First-principles data

At the r2SCANh level, tin tungstate (SnWO4) (Pnna) shows an average volume per atom of 13.7 Å³ per atom. As measured, it has a volume of 13.65 Å³/atom (diffraction).
According to DFT-r2SCAN, Hf4PtSi5 (C2/m) has an average volume per atom of 16.2 Å³ per atom.
According to DFT-r2SCAN, AgCu2In3 (P21/c) has an average volume per atom of 18.8 Å³ per atom.
According to r2SCAN+rVV10, BiMgNi2 (R3m) has an average volume per atom of 17.9 Å³ per atom.
According to DFT-r2SCAN, BY5 (P21/c) has an average volume per atom of 28.7 Å³ per atom.
At the DFT-r2SCAN level, La4NiAu3 (Pmm2) shows an average volume per atom of 26.6 Å³ per atom.
At the r2SCAN+U level, Fe5O11OsSr (P-3m1) shows an average volume per atom of 11.1 Å³ per atom.
According to r2SCAN+U, RuV2O5 (P1) has an average volume per atom of 10.4 Å³ per atom.
According to r2SCAN+U+rVV10, Fe3S2I5 (I-4) has an average volume per atom of 34.5 Å³ per atom.
According to r2SCAN+rVV10, Nb2S2Se (P6322) has an average volume per atom of 19.1 Å³ per atom.
According to DFT-r2SCAN, BN5Sc4 (Cc) has an average volume per atom of 10.8 Å³ per atom.
According to DFT-r2SCAN, Cu2Zr2O5 (P-1) (no spin) has an average volume per atom of 13.4 Å³ per atom.
At the DFT-HSE06 level, CsFe3O6Sr (P21) shows an average volume per atom of 18.4 Å³ per atom.
At the r2SCAN+rVV10 level, MoO7RhTa (P-1) shows an average volume per atom of 11.2 Å³ per atom.
At the DFT-r2SCAN level, Au2O6RuSc (Imma) shows an average volume per atom of 12.4 Å³ per atom.
At the DFT-r2SCAN level, YFeB (P4/nmm) shows an average volume per atom of 15.9 Å³ per atom.
At the DFT-r2SCAN level, Be13Si3B6C2 (P1) shows an average volume per atom of 8.1 Å³ per atom.
At the r2SCAN+U level, Cu3O4Sr (Pmmm) shows an average volume per atom of 11.9 Å³ per atom.
According to DFT-r2SCAN, Fe2Ni4N (Cmmm) has an average volume per atom of 10.6 Å³ per atom.
At the DFT-r2SCAN level, Bi9Co2La9 (I4/mmm) shows an average volume per atom of 33.8 Å³ per atom.
At the r2SCAN+rVV10 level, Ti2SiN4 (Pmma) shows an average volume per atom of 10.0 Å³ per atom.
According to DFT-r2SCAN, GdIn2O4 (R3m) has an average volume per atom of 15.2 Å³ per atom.
According to DFT-r2SCAN, GeMo9 (P2/m) has an average volume per atom of 15.5 Å³ per atom.
At the r2SCAN+U level, Fe5Ru3O15 (P6322) shows an average volume per atom of 10.2 Å³ per atom.
At the DFT-r2SCAN level, CaCl3CsF18 (P3) shows an average volume per atom of 17.6 Å³ per atom.
At the DFT-r2SCAN level, Li2CdGe (P4/nmm) shows an average volume per atom of 16.6 Å³ per atom.
At the DFT-r2SCAN level, Be2C2Co4Mo3W3 (F-43m) shows an average volume per atom of 11.7 Å³ per atom.
According to DFT-r2SCAN, FePdZr2 (Fm-3m) has an average volume per atom of 17.8 Å³ per atom.
At the DFT-r2SCAN level, NaNb6Se8 (P-3) shows an average volume per atom of 20.6 Å³ per atom.
According to DFT-r2SCAN, Co2N2Na (P-3m1) has an average volume per atom of 10.9 Å³ per atom.
At the DFT-r2SCAN level, MnTi3 (Fm-3m) shows an average volume per atom of 16.5 Å³ per atom.
At the DFT-r2SCAN level, BaTa3Zn5 (P-3m1) shows an average volume per atom of 21.4 Å³ per atom.